Calculated properties

According to HSE06+D3(BJ), SiH₃BrClF [Pnma, No. 62] (remark: doubtful) has a hole effective mass (harmonic mean over directions) of 3.698 mₑ.

According to MS0, BaAu4Sn [F-43m] (remark: doubtful: it includes the strain energy of another functional's geometry) has a formation energy from the elements of -0.38 eV/atom.

According to HISS, intermetallic Sc₂CoSn [P4/mmm, No. 123] has a near-Fermi-level density of states (DOS, window half-width ≈ 0.2 eV) of 0.340 states/eV per atom and a spin polarization near the Fermi level of -3.64 %.

According to WC, bcc Sr (+1.5% biaxial strain in the (111) plane) has a near-Fermi-level density of states (DOS, window half-width ≈ 0.2 eV) of 1.504 states/eV per atom and a mean magnitude of the group velocity on the Fermi surface of 2.563 10⁵ m/s.

According to EV93, OCl₂ [I4₁/amd, No. 141] (at 2 GPa) has an electron band mass of 0.99 mₑ.

According to r2SCAN+rVV10, Sr₂Pb₄O₄BrCl₃ [P1, No. 1] (-2% biaxial strain in the (001) plane) has a unit-cell edge length a of 6.807 Å, a cell length b of 6.874 Å, a c-axis lattice parameter of 7.883 Å, a mass density of 6.301 g/cc, an avg. NN distance r_NN of 2.467 Å and a shortest bond length from Cl to its first coordination sphere of 2.850 Å.

According to r2SCAN+SOC, the rhodium lead arsenide Rh₂PbAs [Pmc2₁, No. 26] (on the lattice of Rh2GeAs) has a calculated E_g of 0.00 eV.

According to DFT-HSE06, scheelite-type BaWO₄ has a calculated min. direct gap of 6.380 eV.

According to HISS, TiNbBi [P4/nmm] has a near-Fermi-level density of states (DOS, window half-width ≈ 0.2 eV) of 0.329 states/eV per atom.

At the DFT-PBEsol level, the ruthenium hafnium vanadium nitride Ru₂HfVN₄ [R3m, No. 160] shows a calculated E_g of 0.00 eV.

At the DFT-PBEsol level, intermetallic Sc₂Pd₄ZnIn [R-3m, No. 166] (+1.5% biaxial strain in the (11-20) plane, other dimensions held) shows a calculated E_g of 0.00 eV.

According to optB88-vdW, the rubidium gallium bismuth hydride RbGaBiH [P3m1, No. 156] has a lowest zone-center optical phonon frequency (negative if imaginary) of 69.59 1/cm.

According to DFT-r2SCAN, Y5AuIn4 [P4/mmm] has a formation energy from the elements of -0.69 eV/atom.

According to rev-vdW-DF2, Ga₃B₄N₄P₃ [R3m, No. 160] (at 4.5 GPa) has a near-Fermi-level density of states (DOS, window half-width ≈ 0.4 eV) of 0.102 states/eV per atom.

At the DFT-r2SCAN level, intermetallic LiAg₄ [Immm, No. 71] shows a V/N of 16.8 Å^3/atom.

According to EAM (force field), Pd7Ag4 [C2/m] has a VRH shear modulus G of 39.14 GPa, a Hill-averaged Young's modulus of 108.0 GPa, a Poisson's ratio (Voigt–Reuss–Hill average) of 0.380, an isotropic aggregate V_P of 4.199 km/s, an aggregate shear-wave velocity V_S of 1.847 km/s and a Debye temperature from elastic wave velocities of 249.1 K.

At the DFT-r2SCAN level, intermetallic Ti₂NiAl₃ [R-3m, No. 166] shows a calculated E_g of 0.00 eV.

At the AM05 level, the yttrium gallium nitride YGaN₂ [P3m1, No. 156] shows a hole effective mass (harmonic mean over directions) of 2.063 mₑ.

According to DFT-PBEsol, the calcium titanium niobium oxide CaTiNb₂O₈ [I-4m2, No. 119] (on the lattice of CaZrNb2O8) has a median photon energy hν for optical transitions of 5.861 eV.

At the MACE-MPA-0 (machine-learned potential) level, Ta₂GaC MAX phase [P6₃/mmc, No. 194] (+2.25% uniaxial strain along [1-100]) shows a V/N of 14.6 Å^3/atom.

At the DFT-r2SCAN level, intermetallic Ti₃Co₃RhAl [C222₁, No. 20] shows a formation energy from the elements of -0.62 eV/atom.

According to DFT-r2SCAN, CaRhFeAsP [Imm2, No. 44] (+0.75% shear strain between [010] and [001]) has a near-Fermi-level density of states (DOS, window half-width ≈ 0.2 eV) of 0.409 states/eV per atom, an energy relative to the unstrained structure of 0.100 meV per atom and a stress in shear of 0.250 GPa.

At the DFT-r2SCAN level, Ca₆Mg₂CN [P4/mmm, No. 123] (at 2 GPa) shows a unit-cell edge length a of 5.015 Å, a c-axis lattice parameter of 9.991 Å, a mass density of 2.082 g/cc, an avg. NN distance r_NN of 2.691 Å, a shortest bond length from Mg to its first coordination sphere of 3.528 Å and a longest Mg bond length in the first coordination shell of 3.551 Å.

According to DFT-PBEsol, wurtzite MgTe has a V/N of 33.4 Å^3/atom. Experimentally, it has a volume of 32.42 Å³/atom (diffraction).

At the sX-LDA level, C₂I₄O₂Pt₂ [C2/c, No. 15] (-1.6% biaxial strain in the (010) plane) shows a calculated E_g of 2.11 eV.

According to CAM-B3LYP, Al₂Ga₂Sb₃As [P3m1, No. 156] has a strong-absorption onset (α = 10 μm⁻¹) of 4.542 eV, a reflectivity at 589 nm of 22.52 %, a refractive index at a wavelength of 589 nm of 2.806, an imaginary refractive index (589 nm) of 0.000, a refractive index at a wavelength of 193 nm of 3.748 and an imaginary refractive index (193 nm) of 3.030.

At the DFT-PBEsol level, the rubidium sodium phosphide Rb₂NaP [P6₃/mmc, No. 194] shows a unit-cell edge length a of 5.264 Å, a c-axis lattice parameter of 11.01 Å, a mass density of 2.826 g/cc and an avg. NN distance r_NN of 3.281 Å.

At the DFT-HSE06 level, HgMg5Se4Te2 [P3m1] shows a mass density of 4.249 g/cc, an avg. NN distance r_NN of 2.614 Å, a unit-cell edge length a of 4.363 Å, a c-axis lattice parameter of 21.17 Å and a mean Hg-site bond distance (CN = 3) of 2.680 Å.

At the DFT-r2SCAN level, the zinc tin arsenide Zn₂SnAs₃ [Cm, No. 8] (Imm2 order) shows a near-Fermi-level density of states (DOS, window half-width ≈ 0.4 eV) of 0.387 states/eV per atom and an energy difference ΔE with respect to the Cc ordered configuration of 0.660 meV per atom.

According to BLYP, intermetallic Ni₃Cu₅ [P4mm, No. 99] has a calculated E_g of 0.00 eV.

At the DFT-PBEsol level, intermetallic Ag₇Cu [P4/mmm, No. 123] (+2% biaxial strain in the (110) plane, other dimensions held) shows a near-Fermi-level density of states (DOS, window half-width ≈ 0.2 eV) of 0.284 states/eV per atom, an energy relative to the unstrained structure of 9.238 meV per atom and a mean biaxial stress (tension positive) of 4.687 GPa.

At the MEAM (force field) level, intermetallic CrCo₂Ni₉ [P4/mmm, No. 123] shows a lowest zone-center optical phonon frequency (negative if imaginary) of 108.9 1/cm.